Simulation summary

[r²SCAN] orthorhombic CaCuIn2 in Cmcm, no. 63, 0.5 GPa: lattice constant a = 4.408 Å, lattice constant b = 10.74 Å, lattice constant c = 7.410 Å, density = 6.307 g/cm³, mean distance to the nearest neighbour = 2.778 Å, shortest distance from In to its first shell of neighbours = 2.693 Å; vs measured: CaCuIn2 (Cmcm): a = 4.442, b = 10.68, c = 7.449 Å (diffraction, on the paper's own axes)
[r²SCAN] orthorhombic BaCaMo4O8 in Amm2, no. 38: lattice constant a = 10.21 Å, lattice constant b = 3.369 Å, lattice constant c = 9.671 Å, density = 6.881 g/cm³, mean distance to the nearest neighbour = 2.113 Å, shortest distance from Ca to its first shell of neighbours = 2.360 Å
[PBEsol] Hf2Zr2CN3 in Pmmm: lattice constant a = 3.221 Å, lattice constant b = 4.544 Å, lattice constant c = 6.449 Å, density = 10.44 g/cm³, mean distance to the nearest neighbour = 2.266 Å
[r²SCAN] Na2HfCl2Br4 in C2/m (remark: doubtful: two programs disagree under PBEsol): lattice constant a = 12.16 Å
[r²SCAN] rutile iridium oxide, -2.4% equibiaxial strain in (110): lattice constant a = 4.466 Å, lattice constant c = 3.086 Å, density = 12.11 g/cm³, mean distance to the nearest neighbour = 1.934 Å, shortest distance from Ir to its first shell of neighbours = 1.905 Å, longest distance from Ir to its first shell of neighbours = 1.984 Å; vs measured: unstrained IrO2 (tetragonal, P42/mnm): a = 4.48, c = 3.14 Å, density = 11.66 g/cm³
[r²SCAN] rhombohedral KInCl3 in R3, no. 146, -0.5% equibiaxial strain in (0001): lattice constant a = 7.535 Å, lattice constant c = 19.33 Å, density = 2.728 g/cm³, mean distance to the nearest neighbour = 2.706 Å, shortest distance from Cl to its first shell of neighbours = 2.522 Å, longest distance from Cl to its first shell of neighbours = 2.566 Å
[r²SCAN] InGa2PAs2 in P3m1: lattice constant a = 4.055 Å, lattice constant c = 10.00 Å, density = 5.072 g/cm³, mean distance to the nearest neighbour = 2.442 Å
[r²SCAN] trigonal SrMgAu2In2 in P-3m1, no. 164: lattice constant a = 4.714 Å, lattice constant c = 7.571 Å, density = 8.381 g/cm³, mean distance to the nearest neighbour = 2.918 Å
[r²SCAN] CdBe2S2Se in Imm2, -0.8% uniaxial strain along [100]: lattice constant a = 3.620 Å, lattice constant b = 11.31 Å, lattice constant c = 5.341 Å, density = 4.154 g/cm³, mean distance to the nearest neighbour = 2.202 Å, shortest distance from Se to its first shell of neighbours = 2.240 Å
[HSE06] YGaSe2 in R-3m: lattice constant a = 4.112 Å, lattice constant c = 21.82 Å, density = 4.934 g/cm³, mean distance to the nearest neighbour = 2.932 Å
[r²SCAN] rhombohedral SrPt2Al in R-3m, no. 166: lattice constant a = 4.327 Å, lattice constant c = 16.24 Å, density = 9.550 g/cm³, mean distance to the nearest neighbour = 2.740 Å
[r2SCAN+D3(BJ)] β-arsenic tritelluride in R-3m, no. 166: lattice constant a = 4.045 Å, lattice constant c = 29.68 Å, density = 6.309 g/cm³, mean distance to the nearest neighbour = 2.854 Å, shortest distance from Te to its first shell of neighbours = 2.825 Å, longest distance from Te to its first shell of neighbours = 2.972 Å; vs measured: a = 4.047, c = 29.492 Å (300 K, powder diffraction); As2Te3 (C2/m): density = 6 g/cm³ (300 K)
[HSE06] Rb2CuAuC4 in Pmmm: lattice constant a = 4.937 Å, lattice constant b = 5.176 Å, lattice constant c = 8.438 Å, density = 3.692 g/cm³, mean distance to the nearest neighbour = 1.927 Å, shortest distance from C to its first shell of neighbours = 1.234 Å
[r²SCAN] cubic titanium trialuminide: lattice constant a = 3.956 Å, density = 3.455 g/cm³, mean distance to the nearest neighbour = 2.797 Å; vs measured: a = 3.967 Å (metastable L1_2, AuCu3 type, made by mechanical alloying); TiAl3 (I4/mmm): density = 3.4 g/cm³
[PBEsol] cubic Mo6PtAg in Pm-3, no. 200: lattice constant a = 4.969 Å, density = 11.89 g/cm³, mean distance to the nearest neighbour = 2.549 Å
[r²SCAN] trigonal TiNb2CN2 in P-3m1, no. 164: lattice constant a = 3.097 Å, lattice constant c = 7.600 Å, density = 7.199 g/cm³, mean distance to the nearest neighbour = 2.164 Å